First-principles data

* L12 VPd3: MEAM (force field) shear modulus (Hill average) 64.38 GPa, Young's modulus (Hill average) 176.1 GPa, elastic constant C11 271.2 GPa, elastic constant C12 196.4 GPa, elastic constant C44 92.62 GPa, Poisson's ratio (Hill average) 0.367; vs lab value: VPd3 (I4/mmm): shear modulus = 75.5 GPa (ultrasonic sound velocities at 10 MHz)
* Sc2RuAlO6 in R-3, #148: MACE-MPA-0 (machine-learned potential) shear modulus (Hill average) 65.65 GPa, Young's modulus (Hill average) 173.3 GPa, elastic constant C11 288.0 GPa, elastic constant C12 157.1 GPa, elastic constant C13 98.43 GPa, elastic constant C33 203.1 GPa
* TaNi4 in I4/m, #87: EAM (force field) shear modulus (Hill average) 84.10 GPa, Young's modulus (Hill average) 222.3 GPa, elastic constant C11 294.3 GPa, elastic constant C12 141.5 GPa, elastic constant C13 178.0 GPa, elastic constant C33 293.1 GPa
* Fe5Co2Pd in I-4m2, #119: MACE-MPA-0 (machine-learned potential) shear modulus (Hill average) 74.16 GPa, Young's modulus (Hill average) 195.7 GPa, Poisson's ratio (Hill average) 0.319, longitudinal speed of sound in a polycrystal 5.736 km/s, transverse speed of sound in a polycrystal 2.955 km/s, elastic Debye temperature 426.7 K
* cubic nickel diphosphide in Pa-3, #205: PET-MAD-S 1.6 (machine-learned potential) shear modulus (Hill average) 85.61 GPa, Young's modulus (Hill average) 216.3 GPa, elastic constant C11 313.5 GPa, elastic constant C12 71.95 GPa, elastic constant C44 67.81 GPa, Poisson's ratio (Hill average) 0.264
* CsCl-type cobalt aluminide: PET-OMat-S (machine-learned potential) shear modulus (Hill average) 101.8 GPa, Young's modulus (Hill average) 256.0 GPa, elastic constant C11 260.2 GPa, elastic constant C12 133.9 GPa, elastic constant C44 140.2 GPa, Poisson's ratio (Hill average) 0.258; vs lab value: Young's modulus = 294 GPa (B2)
* Zr4Co in Ibam: MACE-MPA-0 (machine-learned potential) shear modulus (Hill average) 22.59 GPa, Young's modulus (Hill average) 62.94 GPa, Poisson's ratio (Hill average) 0.393, longitudinal speed of sound in a polycrystal 4.322 km/s, transverse speed of sound in a polycrystal 1.815 km/s, elastic Debye temperature 223.2 K
* KSnBi in P63mc, #186: PET-MAD-S 1.6 (machine-learned potential) shear modulus (Hill average) 12.74 GPa, Young's modulus (Hill average) 31.47 GPa, elastic constant C11 38.13 GPa, elastic constant C12 13.26 GPa, elastic constant C13 11.37 GPa, elastic constant C33 31.31 GPa
* rock-salt hafnium nitride in Fm-3m, #225: MACE-MPA-0 (machine-learned potential) shear modulus (Hill average) 128.6 GPa, Young's modulus (Hill average) 335.1 GPa, elastic constant C11 505.8 GPa, elastic constant C12 172.2 GPa, elastic constant C44 108.0 GPa, Poisson's ratio (Hill average) 0.303; vs lab value: shear modulus = 141 GPa (isotropic average), Young's modulus = 411 GPa (rock salt), C11 = 679 GPa (rock salt), C12 = 119 GPa (295 K, neutron scattering), C44 = 150 GPa (295 K, neutron scattering), Poisson's ratio = 0.25 (cubic)
* SrPtPb in P-6m2: MACE-MPA-0 (machine-learned potential) shear modulus (Hill average) 15.51 GPa, Young's modulus (Hill average) 41.81 GPa, energy relative to the P213 structure -1.98 meV/atom, Poisson's ratio (Hill average) 0.348, longitudinal speed of sound in a polycrystal 2.599 km/s, transverse speed of sound in a polycrystal 1.256 km/s
* CoIn2SiO6 in R3, #146: CHGNet 0.3.0 (machine-learned potential) shear modulus (Hill average) 40.42 GPa, Young's modulus (Hill average) 107.5 GPa, elastic constant C11 234.7 GPa, elastic constant C12 130.0 GPa, elastic constant C13 58.30 GPa, elastic constant C33 104.2 GPa
* WCu4 in R-3m, #166, on the lattice of WPd4: EAM (force field) shear modulus (Hill average) 17.61 GPa, Young's modulus (Hill average) 48.76 GPa, elastic constant C11 134.4 GPa, elastic constant C12 77.64 GPa, elastic constant C13 39.46 GPa, elastic constant C33 85.38 GPa
* Bi9Se4S2 in P-1, #2: PET-OMAD-S (machine-learned potential) shear modulus (Hill average) 11.41 GPa, Young's modulus (Hill average) 31.63 GPa, Poisson's ratio (Hill average) 0.386, longitudinal speed of sound in a polycrystal 2.642 km/s, transverse speed of sound in a polycrystal 1.139 km/s, elastic Debye temperature 125.5 K
* Mg2GeTe4 in I-42m, on the lattice of Mg2SiTe4: r2SCAN shear modulus (Hill average) 9.78 GPa, Young's modulus (Hill average) 26.05 GPa, elastic constant C11 39.73 GPa, elastic constant C12 14.96 GPa, elastic constant C13 23.54 GPa
* PbV2O6 (lead metavanadate) in P-31m, #162: MACE-MPA-0 (machine-learned potential) shear modulus (Hill average) 38.90 GPa, Young's modulus (Hill average) 102.7 GPa, elastic constant C11 209.7 GPa, elastic constant C12 104.0 GPa, elastic constant C13 53.66 GPa, elastic constant C33 98.61 GPa
* BaSrSi4 in P6/mmm, #191: PET-OMat-S (machine-learned potential) shear modulus (Hill average) 14.35 GPa, Young's modulus (Hill average) 39.44 GPa, elastic constant C11 71.98 GPa, elastic constant C12 66.77 GPa, elastic constant C13 27.28 GPa, elastic constant C33 87.74 GPa
* MgNiSn2O6 in R3, #146: SevenNet-l3i5 (machine-learned potential) shear modulus (Hill average) 64.44 GPa, Young's modulus (Hill average) 168.6 GPa, elastic constant C11 259.4 GPa, elastic constant C12 125.0 GPa, elastic constant C13 88.40 GPa, elastic constant C33 210.9 GPa
* Ru2PdNiSiGe3 in P1, #1, P1 order with 50% unlike pairs: PET-OMat-S (machine-learned potential) shear modulus (Hill average) 63.70 GPa, Young's modulus (Hill average) 167.9 GPa, highest zone-centre vibration of the computed cell 353.5 cm⁻¹, energy relative to the Cm order -2.064 meV/atom, Poisson's ratio (Hill average) 0.318, longitudinal speed of sound in a polycrystal 5.258 km/s
* CSe2 (carbon diselenide) in P42/mnm, #136: optB86b-vdW shear modulus (Hill average) 2.10 GPa, Young's modulus (Hill average) 5.66 GPa, elastic constant C11 6.79 GPa, elastic constant C12 5.48 GPa, elastic constant C13 5.70 GPa
* Ca2CoAu3 in C2/m, #12: PET-OMat-S (machine-learned potential) shear modulus (Hill average) 19.85 GPa, Young's modulus (Hill average) 54.61 GPa, highest zone-centre vibration of the computed cell 211.3 cm⁻¹, Poisson's ratio (Hill average) 0.375, longitudinal speed of sound in a polycrystal 3.145 km/s, transverse speed of sound in a polycrystal 1.405 km/s
* CoS2O7 in P-1: PET-OMat-S (machine-learned potential) shear modulus (Hill average) 18.67 GPa, Young's modulus (Hill average) 48.18 GPa, Poisson's ratio (Hill average) 0.290, longitudinal speed of sound in a polycrystal 4.786 km/s, transverse speed of sound in a polycrystal 2.602 km/s, elastic Debye temperature 357.3 K
* Ga3BAs4 in Cm, #8: GFN1-xTB (tight binding) shear modulus (Hill average) 35.57 GPa, Young's modulus (Hill average) 91.34 GPa, Poisson's ratio (Hill average) 0.284, Vickers hardness (empirical estimate) 5.371 GPa, longitudinal speed of sound in a polycrystal 4.793 km/s, transverse speed of sound in a polycrystal 2.632 km/s
* Ga4B3As7 in R3: MACE-MPA-0 (machine-learned potential) shear modulus (Hill average) 39.42 GPa, Young's modulus (Hill average) 100.9 GPa, elastic constant C11 133.1 GPa, elastic constant C12 48.97 GPa, elastic constant C13 43.99 GPa, elastic constant C33 148.8 GPa
* Au6Sn5 in C2/c, #15: PET-OMat-S (machine-learned potential) shear modulus (Hill average) 12.31 GPa, Young's modulus (Hill average) 34.92 GPa, Poisson's ratio (Hill average) 0.418, longitudinal speed of sound in a polycrystal 2.764 km/s, transverse speed of sound in a polycrystal 1.036 km/s, elastic Debye temperature 122.4 K
* Ti3SnC in Pm-3m, #221: SevenNet-l3i5 (machine-learned potential) shear modulus (Hill average) 61.03 GPa, Young's modulus (Hill average) 162.8 GPa, elastic constant C11 290.0 GPa, elastic constant C12 100.5 GPa, elastic constant C44 45.13 GPa, Poisson's ratio (Hill average) 0.334
* Cd6S2Se3Te in Pm: Stillinger-Weber (force field) shear modulus (Hill average) 31.19 GPa, Young's modulus (Hill average) 78.36 GPa, Poisson's ratio (Hill average) 0.256, longitudinal speed of sound in a polycrystal 4.153 km/s, transverse speed of sound in a polycrystal 2.377 km/s, elastic Debye temperature 260.0 K
* Ba3SnTe4 in Pmm2, #25: SevenNet-0 (machine-learned potential) shear modulus (Hill average) 9.77 GPa, Young's modulus (Hill average) 26.44 GPa, Poisson's ratio (Hill average) 0.353, longitudinal speed of sound in a polycrystal 2.898 km/s, transverse speed of sound in a polycrystal 1.380 km/s, elastic Debye temperature 132.8 K
* Ba6Pd5O15 in R32, #155: SevenNet-0 (machine-learned potential) shear modulus (Hill average) 30.56 GPa, Young's modulus (Hill average) 81.73 GPa, elastic constant C11 116.8 GPa, elastic constant C12 57.96 GPa, elastic constant C13 58.29 GPa, elastic constant C33 187.3 GPa
* NbTa4PtAl2 in Pm, #6: PET-OMAD-S (machine-learned potential) shear modulus (Hill average) 80.70 GPa, Young's modulus (Hill average) 210.5 GPa, Poisson's ratio (Hill average) 0.304, longitudinal speed of sound in a polycrystal 4.638 km/s, transverse speed of sound in a polycrystal 2.462 km/s, elastic Debye temperature 321.0 K
* Mg5PrLu2 in I4/mmm, #139: PET-OMat-S (machine-learned potential) shear modulus (Hill average) 20.87 GPa, Young's modulus (Hill average) 53.12 GPa, elastic constant C11 80.52 GPa, elastic constant C12 1.02 GPa, elastic constant C13 34.16 GPa, elastic constant C33 51.34 GPa
* TaWCo9Cu in R3m, #160: EAM (force field) shear modulus (Hill average) 45.09 GPa, Young's modulus (Hill average) 125.2 GPa, elastic constant C11 250.1 GPa, elastic constant C12 195.3 GPa, elastic constant C13 117.9 GPa, elastic constant C33 314.5 GPa
* Al6AsN5 in P31m: PBEsol shear modulus (Hill average) 93.14 GPa, Young's modulus (Hill average) 235.4 GPa, elastic constant C11 298.3 GPa, elastic constant C12 114.6 GPa, elastic constant C13 86.66 GPa